## tetragonal Ti2CN (P4/mmm)
revPBE results
density of states within about 0.4 eV of the Fermi level: 0.301 states/eV per atom

## rock-salt RbI (Fm-3m), at 1 GPa
GGA-PBEsol results
volume: 45.1 Å³/atom
experiment: RbI (Fm-3m) at ambient pressure: volume 49.47 Å³/atom (diffraction)

## rhombohedral InScN2 (R3m)
GGA-PBEsol results
calculated smallest direct gap: 1.335 eV

## α-boron (R-3m), at 5 gigapascals
mBJ results
calculated smallest direct gap: 1.858 eV
experiment: B (amorphous): smallest direct gap 1.38 eV (film, from spectral dependence of imaginary permittivity, optical constants)

## rock-salt HfN (Fm-3m), +1.6% uniaxial strain along [110], other dimensions held
GGA-PBEsol results
remark: without LO-TO splitting
top optical phonon: 502 cm-1

## CaAl6 (Pm-3m)
MS2 results
density of states within about 0.2 eV of the Fermi level: 0.165 states/eV per atom

## PbSb2O6 (P-31m)
r²SCAN results
volume: 14.7 Å³/atom
experiment: volume 14.49 Å³/atom (diffraction)

## tetragonal NbRuAl2 (I-4m2)
r2SCAN+rVV10 results
density of states within about 0.2 eV of the Fermi level: 0.473 states/eV per atom
mean Fermi velocity: 4.155 10⁵ m/s

## magnesium metasilicate ilmenite
GGA-PBEsol results
elastic constant C44: 102.7 GPa
highest zone-centre vibration of the computed cell: 776.0 cm⁻¹
Poisson's ratio (Hill average): 0.242
longitudinal speed of sound in a polycrystal: 9.901 km/s
transverse speed of sound in a polycrystal: 5.773 km/s
elastic Debye temperature: 922.2 K
experiment: C44 106 GPa (ilmenite, single crystal), Poisson's ratio 0.24 (akimotoite), longitudinal speed of sound 10.1 km/s (akimotoite), transverse speed of sound 5.84 km/s (Brillouin scattering), Debye temperature 943 K (ilmenite, 298 K, from elastic constants, from room-temperature elastic moduli)

## tetragonal In2AlAs2Sb (I-4m2), lattice parameters set to In2GaAs2Sb values
r²SCAN results
mean distance to the nearest neighbour: 2.609 Å
mean distance from the Al site to its 4 nearest neighbours: 2.517 Å

## monoclinic Na3ScIn2S6 (C2/m)
DFT-LDA results
energy of formation: -1.31 eV/atom

## zinc-blende aluminium phosphide (F-43m), biaxially strained by -1.5% in the (001) plane
GGA-PBE results
volume: 20.5 Å³/atom

## rock-salt titanium monocarbide
PBE+SOC results
density of states within about 0.4 eV of the Fermi level: 0.159 states/eV per atom

## TiWRuC (P-6m2)
PET-OMAD-S (machine-learned potential) results
lowest optical phonon at the zone centre (negative if imaginary): 44.46 cm⁻¹

## zinc-blende indium(III) arsenide
GGA-PBEsol results
lattice constant a: 6.088 Å
density: 5.585 g/cm³
mean distance to the nearest neighbour: 2.636 Å
shortest distance from As to its first shell of neighbours: 2.636 Å
longest distance from As to its first shell of neighbours: 2.636 Å
experiment: a = 6.05 Å (zinc blende), density 5.667 g/cm³ (zincblende)

## rock-salt titanium mononitride (Fm-3m), [111] axis strained uniaxially by +2%
GFN1-xTB (tight binding) results
volume: 9.2 Å³/atom
experiment: unstrained TiN (Fm-3m): volume 9.49 Å³/atom (diffraction)

## ferroelectric lithium tantalate
GGA-PBEsol results
elastic constant C44: 97.43 GPa
Poisson's ratio (Hill average): 0.218
longitudinal speed of sound in a polycrystal: 5.836 km/s
transverse speed of sound in a polycrystal: 3.504 km/s
elastic Debye temperature: 526.5 K
experiment: C44 96.8 GPa (trigonal, single crystal), Poisson's ratio 0.207 (trigonal, 298 K, Hill average of measured adiabatic single-crystal elastic constants), longitudinal speed of sound 6.19 km/s, transverse speed of sound 3.514 km/s (trigonal, 298 K, Hill average of measured adiabatic single-crystal elastic constants), Debye temperature 452 K (single crystal, diffraction)

## AgCuAl (P3m1)
PET-OMat-S (machine-learned potential) results
elastic constant C44: 31.85 GPa
Poisson's ratio (Hill average): 0.366
longitudinal speed of sound in a polycrystal: 4.534 km/s
transverse speed of sound in a polycrystal: 2.084 km/s
elastic Debye temperature: 282.7 K

## trigonal RuMoCSi (P3m1)
GGA-PBEsol results
volume: 11.8 Å³/atom

## AlB2-type vanadium diboride, at 10 gigapascals
r²SCAN results
volume: 7.5 Å³/atom
experiment: VB2 (P6/mmm) at ambient pressure: volume 7.82 Å³/atom (diffraction)

## trigonal Sc2InN3 (P-3m1)
GGA-PBEsol results
lattice constant a: 3.222 Å
lattice constant c: 7.779 Å
density: 5.860 g/cm³
mean distance to the nearest neighbour: 2.250 Å

## α-magnesium hydride (P4_2/mnm)
GGA-PBEsol results
density: 1.456 g/cm³
mean distance to the nearest neighbour: 1.924 Å
lattice constant a: 4.469 Å
lattice constant c: 3.005 Å
mean distance from the H site to its 3 nearest neighbours: 1.938 Å
experiment: density 1.45 g/cm³, a = 4.517, c = 3.02 Å (tetragonal)

## antifluorite sodium selenide (Fm-3m), at 1 gigapascals
HSE06@PBE results
calculated band gap: 3.08 eV

## berndtite (tin(IV) sulfide) (P-3m1), biaxially strained by +2% in the (0001) plane
HSEsol results
calculated smallest direct gap: 2.020 eV
experiment: unstrained SnS2 (CdI2 type (C6), P-3m1): smallest direct gap 2.88 eV (direct transition, optical absorption)